First-principles data

At the SOGGA level, Al2Pd8Hf in Immm (remark: doubtful: it includes the strain energy of another functional's geometry) shows a ΔE_f of -0.71 eV/atom.
According to PBEsol, Ga2ZnCu2S5 in Cm has a ΔE_f of -0.64 eV/atom.
At the r2SCAN level, AgCa2 in Pnma shows a ΔE_f of -0.20 eV/atom.
At the rev-vdW-DF2 level, LaOAt in P4/nmm shows a ΔE_f of -2.93 eV/atom.
According to r2SCAN, HfSc2P2 in P4/mbm has a ΔE_f of -1.31 eV/atom.
According to SCAN+rVV10, Zn2TiO4 in P4322 (remark: doubtful: it includes the strain energy of another functional's geometry) has a ΔE_f of -2.44 eV/atom. Measurements on it find a formation enthalpy of -1649.8 kJ/mol (tetragonal, 298 K).
At the HSE06 level, ZrCu2STe2 in C2/m shows a ΔE_f of -0.82 eV/atom.
At the rev-vdW-DF2 level, Bi4SeS3Cl4 in Pm shows a ΔE_f of -0.78 eV/atom.
According to PBEsol, corundum-type Nb2Mg4O9 has a ΔE_f of -2.86 eV/atom. When it is measured, the formation enthalpy is -4424 kJ/mol (powder, DSC heat of reaction of MgO with Nb2O5).
At the PBEsol level, GaPtS in P21 shows a ΔE_f of -0.56 eV/atom.
At the r²SCAN+rVV10 level, Zn3Rh4Mg in R-3m shows a ΔE_f of -0.44 eV/atom.
At the HSE06 level, ZnAg2SiO4 in Pc shows a ΔE_f of -1.55 eV/atom.
According to PBEsol, PdZr2S6 in P-1 has a ΔE_f of -1.09 eV/atom.
At the PET-OMat-S (machine-learned potential) level, Ni5CoMnFe5 in Cm shows a ΔE_f of 0.00 eV/atom.
According to r²SCAN+D3(BJ), Sb2AsSe2 in C2/m has a ΔE_f of -0.20 eV/atom.
At the PBEsol level, YMo3WCu3O12 in R-3 shows a ΔE_f of -1.73 eV/atom.
At the HSE06 level, Ti2Si in P-62m (remark: doubtful: it includes the strain energy of another functional's geometry) shows a ΔE_f of -0.75 eV/atom.
According to r2SCAN, Al3Zn6Sr3Si2Ge in C2 has a ΔE_f of -0.38 eV/atom.
At the r²SCAN+D3(BJ)-ATM level, a two-dimensional structure of W4TaS8Se2 in Cm (1 ML) shows a ΔE_f of -0.91 eV/atom.
According to LDA, a two-dimensional structure of GeTiTe3 in R-3 (1 ML) (remark: doubtful) has a ΔE_f of -0.31 eV/atom.
According to HSE06, InSb5Te9 in P3m1 (remark: doubtful: it includes the strain energy of another functional's geometry) has a ΔE_f of -0.17 eV/atom.
At the PET-MAD-S 1.6 (machine-learned potential) level, Al4GaPAs4 in Imm2 shows a ΔE_f of -0.60 eV/atom.
According to r²SCAN+D3(BJ), RbSiH3 in P21/m has a ΔE_f of -0.20 eV/atom.
At the HSE06 level, TaTiGe in I4/mmm (remark: doubtful: it includes the strain energy of another functional's geometry) shows a ΔE_f of -0.54 eV/atom.
At the MACE-MPA-0 (machine-learned potential) level, AlB5N6 in C2 shows a ΔE_f of -1.12 eV/atom.
According to HSE06, GaNi4Zr2Sb in P-3m1 (remark: doubtful: it includes the strain energy of another functional's geometry) has a ΔE_f of -0.65 eV/atom.
According to r²SCAN+D4, La2Sr in P-3m1 has a ΔE_f of 0.10 eV/atom.
At the r2SCAN level, BiAg2Ca2Sb in Pmc21 shows a ΔE_f of -0.72 eV/atom.
At the PET-OMAD-S (machine-learned potential) level, NbTi2ScC4 in Imma shows a ΔE_f of -0.78 eV/atom.
According to BEEF-vdW, SnNi6Sc4Ge3 in Pm has a ΔE_f of -0.60 eV/atom.
At the PET-MAD-S 1.6 (machine-learned potential) level, La5PSe4 in I4/mmm shows a ΔE_f of -2.20 eV/atom.
According to MACE-MPA-0 (machine-learned potential), AlGa2ScN4 in Ama2 has a ΔE_f of -0.98 eV/atom.